Simulation summary

We ran PBEsol on Mn₂SeTe (Cm, No. 8) (-2% equibiaxial strain in (010)) and found that its net magnetization is 0.0 Bohr magnetons per atom.

When Sr₃NiRuO₆ (R3̄c, No. 167) is calculated with r²SCAN, the net magnetization is 0.0 Bohr magnetons per atom.

We ran r²SCAN on olivine-type CaCoSiO₄ and found that its net magnetization is 0.4 Bohr magnetons per atom.

When LaPrCl₆ (P6̄, No. 174) (+2.4% equibiaxial strain in (0001)) is calculated with r²SCAN, the net magnetization is 0.2 Bohr magnetons per atom.

We ran r²SCAN on L10 NiFe (at 5 GPa) and found that its net magnetization is 1.8 Bohr magnetons per atom. In experiments on NiFe (alloy, Fm-3m) at ambient pressure, the saturation moment per atom is 1.64 μB (magnetic induction).

When MnInAl (Fmmm) (-2.4% biaxial strain in the (010) plane, other dimensions held) is calculated with PBEsol, the net magnetization is 0.4 Bohr magnetons per atom.

When CoCu (P6̄m2, No. 187) is calculated with PBE, the net magnetization is 0.8 Bohr magnetons per atom.

When Ba4Ni2Ga2O9 (Fmmm) is calculated with PBE+U, the net magnetization is 0.0 Bohr magnetons per atom.